First-principles data

Sc4Zr3O12 [P-1]
functional: r2SCAN meta-GGA
D_calc: 4.81 g/cm^3
energy relative to competing phases: 21 meV atom⁻¹
energy of cohesion: 7.31 eV atom⁻¹

wurtzite MgTe [P6₃mc, no. 186]
functional: r2SCAN meta-GGA
V/N: 34 A^3/atom
measured: volume = 33.00 Å³/atom (diffraction)

osarsite (OsAsS) [P2₁/c, no. 14]
functional: HSE06 hybrid DFT
magnetic moment: 0.0 μ_B/atom

GaBO₃ [P2₁, no. 4]
functional: r2SCAN meta-GGA
high-frequency dielectric constant ε∞ (r2SCAN): 3.02

orthorhombic CaSnO₃
functional: r2SCAN meta-GGA
V/N: 12 A^3/atom
measured: volume = 12.42 Å³/atom (diffraction)

Li₆Ag₃Sn [P4/mmm, no. 123]
functional: r2SCAN meta-GGA
formation energy per atom: -0.2 eV atom⁻¹

TcAl₂ [P6₂22, no. 180]
functional: r2SCAN meta-GGA
D_calc: 5.90 g/cm^3
energy relative to competing phases: 39 meV atom⁻¹
energy of cohesion: 4.96 eV atom⁻¹
Fermi-level density of states: 0.62 per eV per atom

wurtzite ZnO [P63mc]
functional: r2SCAN meta-GGA
piezoelectric d coefficient for hydrostatic loading: 0.1 pC/N
minimum principal piezoelectric strain coefficient for a field along the polar axis: -5.9 pC/N
maximum shear-mode piezoelectric charge coefficient: 16.7 pC/N
maximum thickness-shear electromechanical coupling coefficient k²: 14.4 %
sensor FOM (clamped thin film): 14.1 GV/m